How well do first-principles methods describe kalsilite KAlSiO4 (P31c)?

Lattice constant a. Calculations give 5.158 Å with DFT (PBEsol) and 5.151 Å with DFT (r2SCAN). Experiment gives 5.16 Å (trigonal kalsilite, stuffed tridymite type, diffraction), 5.157 Å (diffraction), 5.167 Å (P31c kalsilite, single crystal, 298 K, single-crystal XRD) and 5.153 Å (P31c kalsilite, single crystal, 100 K, single-crystal XRD).

Volume. Calculations give 15.04 Å³/atom with MACE-MPA-0 (machine-learned potential), 14.33 Å³/atom with rSCAN, 14.49 Å³/atom with DFT (PBEsol), 14.18 Å³/atom with r2SCAN+rVV10, 14.38 Å³/atom with DFT (r2SCAN), 14.56 Å³/atom with hybrid DFT (HSE06), 14.63 Å³/atom with AM05, 14.96 Å³/atom with PET-OMat-S (machine-learned potential) and 14.96 Å³/atom with DFT (PBE). In the lab it is 14.32 Å³/atom (diffraction).

Lattice constant c. Calculations give 8.775 Å with DFT (r2SCAN) and 8.804 Å with DFT (PBEsol). Experiment gives 8.706 Å (diffraction).